Computed values

Compound  Space group  Method  Remark  Result  experimental value
GaMn3H  P4mm  r2SCAN  -  maximum atomic magnetic moment μ_max 2.79 Bohr magnetons; magnetization 0.00 T; absolute value of the spin polarization at E_F 0.0 %; energy by which FM order is favored over the best competing order -40 meV per magnetic atom  -
CoP2O6  I4_122  PBE  -  maximum atomic magnetic moment μ_max 2.44 Bohr magnetons; magnetization 0.00 T; energy by which FM order is favored over the best competing order -2.7 meV per magnetic atom  -
Li17Mn7O25Se  Cm  r2SCAN+U  the magnetic order is undecided  maximum atomic magnetic moment μ_max 2.63 Bohr magnetons; magnetization 0.55 T  -
CdNi2O4  I41/a  r2SCAN+U  -  maximum atomic magnetic moment μ_max 1.01 Bohr magnetons; magnetization 0.30 T; energy by which FM order is favored over the best competing order 6.3 meV per magnetic atom  -
CsBa2Cr2F11  I4/mmm  r2SCAN+U  -  maximum atomic magnetic moment μ_max 2.39 Bohr magnetons; magnetization 0.00 T; energy by which FM order is favored over the best competing order -10 meV per magnetic atom  -
MnSc2TaN4  Cmcm  r2SCAN  -  maximum atomic magnetic moment μ_max 3.18 Bohr magnetons; magnetization 0.00 T; absolute value of the spin polarization at E_F 0.0 %; energy by which FM order is favored over the best competing order -113 meV per magnetic atom  -
CmAsTe  I4/mmm  r2SCAN+rVV10  -  maximum atomic magnetic moment μ_max 6.84 Bohr magnetons; magnetization 0.00 T; absolute value of the spin polarization at E_F 0.0 %; energy by which FM order is favored over the best competing order -5 meV per magnetic atom  -
Mn2ZnAs2  P-4m2  r2SCAN+rVV10  -  maximum atomic magnetic moment μ_max 3.93 Bohr magnetons; magnetization 0.00 T; energy by which FM order is favored over the best competing order -423 meV per magnetic atom  -
Ni2Cs3F10  Pmmm  r2SCAN+U  the magnetic order is undecided  maximum atomic magnetic moment μ_max 0.79 Bohr magnetons; magnetization 0.03 T; absolute value of the spin polarization at E_F 100 %; energy by which FM order is favored over the best competing order 0.0 meV per magnetic atom  -
Mn3Ca2O8  C2/m  PBE  -  maximum atomic magnetic moment μ_max 2.41 Bohr magnetons; magnetization 0.00 T; energy by which FM order is favored over the best competing order -32 meV per magnetic atom  ordered moment = 2 μB (for Mn, 4 K, neutron powder diffraction)
CoTl3Cl6  R-3  r2SCAN+U  -  maximum atomic magnetic moment μ_max 2.58 Bohr magnetons; magnetization 0.09 T; absolute value of the spin polarization at E_F 67 %; energy by which FM order is favored over the best competing order 49 meV per magnetic atom  -
full-Heusler SnMnCu2  -  PBE  -  maximum atomic magnetic moment μ_max 3.69 Bohr magnetons; magnetization 0.75 T; absolute value of the spin polarization at E_F 31 %; energy by which FM order is favored over the best competing order 100 meV per magnetic atom  ordered moment = 4.1 μB (Heusler, for Mn), saturation moment per atom = 1.02 μB
PdFeRa2O6  R3m  r2SCAN+U  the magnetic order is undecided  maximum atomic magnetic moment μ_max 3.77 Bohr magnetons; magnetization 0.33 T; energy by which FM order is favored over the best competing order 1 meV per magnetic atom  -
ReCrF6  P-1  r2SCAN+U  -  maximum atomic magnetic moment μ_max 3.12 Bohr magnetons; magnetization 0.11 T; energy by which FM order is favored over the best competing order -49 meV per magnetic atom  -
CoLiSe  Pmma  r2SCAN  -  maximum atomic magnetic moment μ_max 1.89 Bohr magnetons; magnetization 0.00 T; absolute value of the spin polarization at E_F 0.0 %; energy by which FM order is favored over the best competing order -10.1 meV per magnetic atom  -
K2NiAs2  Cmcm  r2SCAN  -  maximum atomic magnetic moment μ_max 0.48 Bohr magnetons; magnetization 0.00 T; absolute value of the spin polarization at E_F 0.0 %; energy by which FM order is favored over the best competing order -16.7 meV per magnetic atom  -
ThFeAsN  P4/nmm  r2SCAN  -  maximum atomic magnetic moment μ_max 2.89 Bohr magnetons; magnetization 0.00 T; energy by which FM order is favored over the best competing order -326 meV per magnetic atom  -
Gd2SbO4Cl  I4/mmm  r2SCAN+rVV10  -  maximum atomic magnetic moment μ_max 6.88 Bohr magnetons; magnetization 0.63 T; energy by which FM order is favored over the best competing order -2 meV per magnetic atom  -
AuNiF6  R-3  PBE+U  -  maximum atomic magnetic moment μ_max 1.70 Bohr magnetons; magnetization 0.11 T; energy by which FM order is favored over the best competing order 6 meV per magnetic atom  -
Co3CuS4  I-42m  r2SCANh  -  maximum atomic magnetic moment μ_max 2.42 Bohr magnetons; magnetization 0.16 T; energy by which FM order is favored over the best competing order -29 meV per magnetic atom  -
CuN2O6  P2_1/c  r2SCAN  -  maximum atomic magnetic moment μ_max 0.64 Bohr magnetons; magnetization 0.00 T; energy by which FM order is favored over the best competing order -30 meV per magnetic atom  -
Y3Co6Sn5  Immm  r2SCAN  -  maximum atomic magnetic moment μ_max 1.82 Bohr magnetons; magnetization 0.00 T; absolute value of the spin polarization at E_F 0.0 %; energy by which FM order is favored over the best competing order -30 meV per magnetic atom  -
Cr3HC2O2  P-6m2  PBE  -  maximum atomic magnetic moment μ_max 1.03 Bohr magnetons; magnetization 0.00 T; absolute value of the spin polarization at E_F 0.0 %; energy by which FM order is favored over the best competing order -64 meV per magnetic atom  -
MoVTiScC4  P3m1  r2SCAN  -  maximum atomic magnetic moment μ_max 0.29 Bohr magnetons; magnetization 0.00 T; absolute value of the spin polarization at E_F 0.0 %; energy by which FM order is favored over the best competing order -2 meV per magnetic atom  -